DFT results

DFT (PBE) predicts that ordered Hf₀.₇₅Zr₀.₂₅O₂ (P1) (remark: without LO-TO splitting) has a highest Γ-point phonon frequency of 744 cm-1.

DFT (PBE) predicts that Co2Ni2SiGe (P-6m2) (at 6 GPa) has a relative change in volume ΔV/V_0 of -2.779 %.

r2SCAN+rVV10 predicts that Sc₂PbZrO₆ (Pmn2₁) ([100] axis strained uniaxially by +4.5%) has a direction-averaged hole mass m_h (harmonic mean) of 2.286 m0.

PET-MAD-S 1.6 (machine-learned potential) gives ordered MoS₀.₅Se₁.₅ (P3m1) (remark: doubtful: it includes the strain energy of another functional's geometry) a heat of formation of -0.79 eV atom⁻¹.

vdW-DF gives 1T-tin(IV) selenide (ε_biax = -2% in the (0001) plane) a strain energy of 7.317 meV per atom and an average in-plane stress (tensile positive) of -1.987 GPa.

DFT (PBE) gives NiWMo₂ (Cmm2) ([100] axis strained uniaxially by +0.8%) a volume of 14.7 Å³/atom.

SevenNet-l3i5 (machine-learned potential) predicts that carborundum (P3m1) has a volume of 11.0 Å³/atom. In experiments on SiC (R3m), the volume is 10.33 Å³/atom (diffraction).

PET-MAD-S 1.6 (machine-learned potential) predicts that Pb2SiGe3 (P3m1) has an incompressibility of 51 GPa.

B3LYP predicts that zinc-blende gallium(III) nitride has a calculated minimum direct band gap of 3.252 eV. When it is measured, the band gap is 3.3 eV (zincblende, 0 K, direct).

DFT (PBE) predicts that Ti₄HfCN₄ (R3m) ([112̄0] axis strained uniaxially by +2%) has a unit cell dimension c of 37.16 angstrom, a ρ_calc of 7.070 g/cm^3, a mean nearest-neighbour distance of 2.144 angstrom, a shortest Hf nearest-neighbour distance of 2.228 angstrom, a maximum distance from Hf to its first-shell neighbors of 2.265 angstrom and a mean transverse normal strain of -0.453 %.

PET-OMat-S (machine-learned potential) gives YTi2Si2 (P-3m1) a volume of 20.9 Å³/atom.

DFT (r2SCAN) predicts that Ti₂Pt₂GeSi (P4̄m2) (ε_biax = +1.5% in the (001) plane) has a strain energy of 5.039 meV per atom and an average in-plane stress (tensile positive) of 3.125 GPa.

MACE-MPA-0 (machine-learned potential) predicts that CuAgTa₂O₆ (R32) has a Hill-averaged shear modulus G_H of 74.14 GPa, a Hill-averaged Young's modulus of 196.2 GPa, an isotropic Poisson ratio (VRH) of 0.323, a speed of sound (longitudinal, polycrystalline) of 5.689 km/s, a S-wave velocity of the polycrystalline material of 2.907 km/s and a Debye temperature derived from elastic moduli of 424.6 K.

PET-OMat-S (machine-learned potential) gives LiMg₂ (P3̄m1) ([112̄0] axis strained uniaxially by +1.5%) a volume of 21.9 Å³/atom.

DFT (PBEsol) gives HgMg₃S₂Se₂ (Pmm2) a heat of formation of -1.02 eV atom⁻¹.

SevenNet-0 (machine-learned potential) gives ordered NiSi₀.₁₂₅Ge₀.₈₇₅ (Pm) an incompressibility of 136 GPa.

DFT (PBEsol) predicts that Heusler TiNi₂Al has an incompressibility of 179 GPa.

DFT (PBE) predicts that ordered Si₀.₅Ge₀.₅ (R3̄m) has a volume of 22.1 Å³/atom.

MACE-MPA-0 (machine-learned potential) predicts that Sn₂Zn₃SSe₄ (Cm) has a lowest zone-centre optic mode frequency (negative when imaginary) of -132.3 cm-1.

DFT (r2SCAN) gives RuCo2NiSi8 (Cm) a unit-cell edge length a of 12.72 angstrom, a unit-cell edge length b of 3.780 angstrom, a unit cell dimension c of 6.659 angstrom, a ρ_calc of 5.279 g/cm^3, a mean nearest-neighbour distance of 2.308 angstrom and a β (conventional cell) of 99.20 deg.

DFT (PBE) gives rock-salt indium(III) arsenide (Fm3̄m) (remark: without LO-TO splitting) a highest Γ-point phonon frequency of 109 cm-1. Measurements on InAs (F-43m) find a highest zone-centre phonon of 214.8 cm⁻¹.

PBEsol+D3(BJ) predicts that Cd5Se4Te (I-4m2) has a calculated minimum direct band gap of 0.430 eV. Experimentally, CdSe0.8Te0.2 (alloy, P63mc) has a band gap of 1.56 eV (film, optical absorption).

PBE0@PBE predicts that W2S3Se (P3m1) has a calculated E_g of 1.93 eV.

DFT (PBE) gives A-type lanthanum(III) oxide (-4.5% biaxial (112̄0) strain at constant perpendicular cell length) a direction-averaged hole mass m_h (harmonic mean) of 1.268 m0, a strain energy of 57.72 meV per atom and an average in-plane stress (tensile positive) of -13.50 GPa.